NdTiGe (P4/nmm): theory against experiment

Lattice constant a. Calculations give 4.058 Å with PBEsol. In the lab it is 4.11 Å (diffraction) and 4.114 Å (powder X-ray diffraction).

Lattice constant c. Calculations give 7.801 Å with PBEsol. Experiment gives 7.857 Å (powder X-ray diffraction) and 7.836 Å (diffraction).

Volume. Calculations give 21.41 Å³/atom with PBEsol, 22.66 Å³/atom with PBE, 22.69 Å³/atom with r2SCAN and 22.69 Å³/atom with PET-OMat-S (machine-learned potential). Measurements give 22.06 Å³/atom (diffraction).